DFT results

K$_2$SiO$_3$ (potassium metasilicate) (Cmce, No. 64)
functional: DFT-r2SCAN
V/N: 15.7 Å³ per atom
measured: K2SiO3 (P21/c): volume = 16.80 Å³/atom (diffraction)

CuAlTeO6 (P42nm)
functional: DFT-r2SCAN
V/N: 9.9 Å³ per atom

C$_{16}$H$_{10}$N$_4$ (C2, No. 5)
functional: r2SCAN+rVV10
V/N: 9.2 Å³ per atom
measured: volume = 9.84 Å³/atom (163 K, diffraction)

MgIr$_2$Si (P4/mmm, No. 123)
functional: DFT-r2SCAN
V/N: 14.0 Å³ per atom